Simulation summary

Mn3Ta4O13 (space group Cm) by PBE+U => mean atomic volume 14.8 Å³/atom
SnSiO4 (space group P-421m), on the lattice of SnGeO4 by DFT-PBE => average nearest-neighbor distance ⟨d_NN⟩ 1.881 Å, mean Si-site bond distance (CN = 6) 1.895 Å
cubic Cs4S4Sn (space group P-43m) by rSCAN (remark: doubtful: it includes the strain energy of another functional's geometry) => formation enthalpy -1.16 eV/atom
Sr2RhO4 (space group I4/mmm) by DFT-PBE => mean atomic volume 14.0 Å³/atom
LuGa3 (space group Pm-3m), +3% uniaxial strain along [111] by WC => D(E) averaged from about 0.2 eV below to about 0.2 eV above E_F 0.382 states/eV per atom, mean magnitude of the group velocity on the Fermi surface 7.782 10⁵ m/s
trigonal ordered Hf1.5Ti0.5NbN3 (space group P-3m1) by PET-OMat-S (machine-learned potential) => elastic constant C44 176.2 GPa, polycrystalline Poisson's ratio ν (Hill average) 0.291, polycrystalline P-wave velocity 6.425 km s⁻¹, isotropic aggregate V_S 3.489 km s⁻¹, Debye temperature from elastic constants 518.7 K
monoclinic Co3F8Zn (space group P2/m), uniaxially strained by +1.5% along [010] by WC => maximum atom-resolved spin moment 2.622 μ_B
SbNbAs2I2 (space group Imm2) by PET-OMAD-S (machine-learned potential) => B_0 16 GPa
tetragonal Cs2K3LiO2Te (space group P-4m2) by MACE-MPA-0 (machine-learned potential) => mean atomic volume 33.7 Å³/atom
monoclinic MgO3Zn2 (space group Cm) by SevenNet-l3i5+D3(BJ) (machine-learned potential) => mean atomic volume 12.1 Å³/atom
orthorhombic AlMo3Nb3Pt (space group Pmm2) by DFT (LDA) => a 5.008 Å, unit cell dimension b 5.025 Å, length of lattice vector c 4.990 Å, D_calc 10.43 g/cm^3, average nearest-neighbor distance ⟨d_NN⟩ 2.566 Å
GaN, +2.4% (11-20) biaxial strain, out-of-plane dimension fixed by DFT-PBEsol => lowest ω_opt(Γ) (< 0 if imaginary) 136.7 cm^-1, orientationally averaged electronic relative permittivity ε_r,∞ 6.223, zero-frequency electronic refractive index (directional average) 2.494; vs expt.: unstrained GaN (P63mc): electronic permittivity 5.3, refractive index 2.6 (at 400 nm)
Sb2SnTe4, two-dimensional (2D) nanosheet by DFT-r2SCAN => E_vac − E_VBM 5.03 eV
cubic AlCs3F6, uniaxially strained by -1% along [110] by DFT-r2SCAN => mean atomic volume 19.8 Å³/atom; vs expt.: unstrained AlCs3F6 (Fm-3m): volume 20.26 Å³/atom (diffraction)
beta-NOTa (space group P21/c) by DFT-r2SCAN => mean atomic volume 10.7 Å³/atom; vs expt.: volume 10.66 Å³/atom (diffraction)
orthorhombic O4SiTi (space group Cmmm), uniaxially strained by -1% along [001] by DFT-PBE => ΔE vs. the undeformed cell 1.364 meV/atom, uniaxial stress (tension positive) -4.516 GPa
tetragonal AgAl2Co (space group P4/mmm), (001) plane strained biaxially by -3% by DFT-PBEsol (remark: doubtful) => ΔE vs. the undeformed cell 11.23 meV/atom
Se6Sn2Ti, two-dimensional (2D) nanosheet by DFT-PBE => computed bandgap 0.00 eV
Be4TeSe3 (space group P-43m) by DFT-r2SCAN => mean atomic volume 18.6 Å³/atom
trigonal C5GeSi4Zr2 (space group P3m1) by rev-vdW-DF2 => D(E) averaged from about 0.4 eV below to about 0.4 eV above E_F 0.132 states/eV per atom
tetragonal KNbO2S (space group P4mm) by MACE-MPA-0 (machine-learned potential) => formation enthalpy -2.04 eV/atom
rhombohedral Au2InLi4Sn (space group R3m) by MACE-MPA-0 (machine-learned potential) (remark: without LO-TO splitting) => highest optical phonon frequency at Γ 331 cm^-1
rhombohedral GaInO4Zn (space group R3m), uniaxially strained by -1.5% along [11-20] by PET-OMat-S (machine-learned potential) => mean atomic volume 12.1 Å³/atom
trigonal ordered In0.5Ga0.5P (space group P3m1), pressure: 6 GPa by PET-MAD-S 1.6 (machine-learned potential) => mean atomic volume 21.4 Å³/atom